Calculations on the (1 1 4) surface plane of Fe5Ga2Al (I4/mmm) with r2SCAN meta-GGA yield a surface energy of 1.72 J/m2.
With r2SCAN meta-GGA, we obtain for the (0 0 1) surface plane of K8MnGa4Al3O16(OH)4 (P1) (no spin) a surface energy of 0.13 J/m2.
With r2SCAN meta-GGA, we obtain for NiTi7N8 (P2_1/m) (remark: the magnetic order is undecided) a net moment of 0.05 μB/atom.
With r2SCAN meta-GGA, we obtain for FeZn (P4/mmm) a lead of parallel spins over the best other order of 49 meV per magnetic atom.
Calculations on KLi2BaNb2As4 (P-4m2) with r2SCAN meta-GGA yield a shear modulus of 19 GPa and a Young's modulus of 48 GPa.
Calculations on CS2 (P4_2/nmc) with HSE06 hybrid DFT yield a calculated band gap of 0.73 eV.
With r²SCAN+rVV10, we obtain for alpha-MnTe (P63/mmc) a net moment of 0.00 μB/atom.
With HSE06 hybrid DFT, we obtain for Cu(SCN)2 (P-1) a calculated least direct gap of 2.24 eV. Experiment gives it a band gap of 1.3 eV (triclinic chain structure, powder, diffuse reflectance).
With r²SCAN+U, we obtain for Cu2(BO3)(NO3) (C2) (remark: not an altermagnet) a spin polarisation of a current along its best direction of 0.00 %, a largest altermagnetic splitting of 0.00 eV and a mean altermagnetic splitting of 0.000 eV.
Calculations on La2HfO5 (C2/c) with a learned potential, on a structure that the potential relaxed and DFT didn't yield a volume by a learned potential, on a structure that it relaxed and DFT didn't of 14.04 Å³ per atom, a formation energy by a learned potential, on a structure that it relaxed and DFT didn't of -3.850 eV per atom and an energy above rivals by a learned potential, on a structure that it relaxed and DFT didn't of 32 meV per atom.
With r2SCAN meta-GGA, we obtain for TaOsC (P3) a shear modulus of 218.8 GPa and a Young's modulus of 546 GPa.
With r²SCAN+U, we obtain for Sr3NiO5 (C2/m) a largest atomic moment of 1.09 μB, a magnetisation of 0.00 T, a size of the spin polarisation at Fermi level of 0.00 % and a lead of parallel spins over the best other order of -5 meV per magnetic atom.
Calculations on CaMnBeAs2 (P3m1) with r2SCAN meta-GGA yield a bulk modulus of 64 GPa.
With LAK, we obtain for CsRb2Na2SiP3 (Cmce) a net moment of 0.00 μB/atom.
With r2SCAN meta-GGA, we obtain for Na4Mg4Pb3 (I-4m2) a volume of 25.9 Å³/atom.
Calculations on Mg7Be2(CN2)9 (P-3) (no spin) with r²SCAN+rVV10 yield a density of 2.36 g/cm³ and a cohesive energy of 5.58 eV/atom.
Calculations on BiCl (P-3m1) with optB86b-vdW yield a calculated band gap of 0.00 eV.
With r2SCAN meta-GGA, we obtain for CrRu (Pmma) a bulk modulus of 206 GPa.
Calculations on ScTi4Mn2 (I4/mmm) with DFT (PBEsol) yield a shear modulus of 49 GPa and a Young's modulus of 130 GPa.
With r²SCAN+rVV10, we obtain for NbSbO5 (P-1) (no spin) a volume of 11.7 Å³/atom.
Calculations on WMn4B2 (Cmmm) with r2SCAN meta-GGA yield an energy of formation of -0.15 eV/atom.
With r²SCAN+rVV10, we obtain for Ti2RuO7 (Cm) a volume of 11.0 Å³/atom.
With HSE06 hybrid DFT, we obtain for Cu2O(SO4) (Fddd) an energy of formation of -1.05 eV/atom. Experimentally, Cu2O(SO4) (C2/m) has a formation enthalpy of -927.6 kJ/mol (298 K).
With r2SCAN meta-GGA, we obtain for ordered W0.5Mo0.5N2 (P1) an energy of formation of -0.36 eV/atom.